DFT results

| Formula | Symmetry | Case | Theory | Average volume per atom [A^3/atom] | experiment |
|---|---|---|---|---|---|
| ordered In0.5Sc0.5N | P3m1, no. 156 | - | GGA-PBE | 15.2 | - |
| rock-salt sodium hydride | - | - | SCAN | 13.6 | volume = 14.53 Å³/atom (diffraction) |
| Al7Pb | P4/mmm, no. 123 | - | r²SCAN | 18.2 | - |
| ordered Sn0.25Si0.75 | Fmm2, no. 42 | - | LAK | 25.3 | - |
| SrLi4Se2I2 | P4/mmm, no. 123 | - | PET-OMAD-S (machine-learned potential) | 27.3 | - |
| CoFeSi6P6 | P21, no. 4 | - | GGA-PBE | 15.6 | - |
| AlIn2PAs2 | Cm, no. 8 | - | DFT-LDA | 24.8 | - |
| AlGaIn2P4 | R3m, no. 160 | -2.4% [11-20] uniaxial strain | PET-MAD-S 1.6+D3(BJ) (machine-learned potential) | 22.4 | - |
| B2 sodium iodide | - | - | DFT-LDA | 30.0 | NaI (Fm-3m): volume = 33.90 Å³/atom (diffraction) |
| Ni2PtFe2 | I4mm, no. 107 | - | GGA-PBEsol | 11.8 | - |
| NbTa2N3 | P-6, no. 174 | under biaxial strain of -1% in the (10-10) plane | PET-OMAD-S (machine-learned potential) | 11.1 | - |
| GaIn3Se3S | P3m1, no. 156 | - | PBE+D3(BJ) | 27.2 | - |
| cubic perovskite cesium cadmium fluoride | - | +2.4% [001] uniaxial strain | PBE+D3 | 18.9 | - |
| MoCrN2 | Pmm2, no. 25 | - | MACE-MPA-0 (machine-learned potential) | 9.1 | - |
| HfSnO4 | P-4m2 | - | DFT-LDA | 11.0 | - |
| Sn6Cu5Co | R-3, no. 148 | - | SevenNet-l3i5 (machine-learned potential) | 18.8 | - |